LDA predicts that MgCdZn2O4 (space group Pm) has a length of lattice vector a of 5.291 Å, a unit-cell parameter b of 3.273 Å, a c of 11.49 Å, a theoretical density of 5.534 g cm⁻³, a nearest-neighbor distance averaged over all atoms of 1.970 Å and a β angle of the conventional unit cell of 90.49 degrees.

rev-vdW-DF2 gives the (0001) surface of ScCd3 (space group P63/mmc) (7.2 Å film) (remark: doubtful: it includes the strain energy of another functional's geometry) a surface energy per unit area of 1.0 J m-2.

PBE+D3 predicts that ordered AlP₀.₅As₀.₅(112̄0) surface (space group No. 160) (11.9-Å-thick slab) has an ionization potential of 5.5 eV.

WC predicts that FePb₂TaO₆ (space group No. 225) has a maximum spin magnetic moment on a single atom of 3.994 μB. Experiment gives FePb2TaO6 (alloy, R3m) an ordered moment of 3.08 μB (for Fe, 10 K, neutron powder diffraction).

PBE predicts that substitutional Ge on the P site (Ge_P) in NaSnP (space group No. 36) (+1% biaxial strain in the (101̄0) plane (indexed on the ordered cell), 1 in 8) (remark: doubtful) has a total spin moment ms of the cell of 0.467 μB and a maximum spin magnetic moment on a single atom of 0.059 μB.

PBE gives an isolated sheet of MoW₂S₆ (space group No. 8) (layer count 2) a CBM depth below vacuum of 4.0 eV.

PET-OMat-S (machine-learned potential) gives ZrNiSi₂(100) surface (space group No. 31) (3.9-Å-thick slab) a surface energy per unit area of 1.4 J m-2.

PBE predicts that PdNiSi2 (space group P21/m) has a minimum nearest-neighbour distance of 2.293 Å.

PBE predicts that TaSiC₂(112̄0) surface (space group No. 186) (6.4-Å-thick slab) has a calculated smallest direct gap of 0.169 eV.

PBEsol predicts that ordered GeS₀.₅Te₀.₅(010) surface (space group No. 8) (9.9-Å-thick slab) has an ionization potential of 4.7 eV.

r2SCAN predicts that a neutral Ga-on-In antisite (Ga_In) (site 1 of 3) in In₃Ga₂AlN₆ (space group No. 8) (36-site supercell) has a calculated widest gap in the density of states around EF of 1.142 eV and a calculated E_LUMO − E_HOMO of 1.142 eV.

PBE predicts that an isolated sheet of Hf₃S₅Te has a CBM depth below vacuum of 4.9 eV.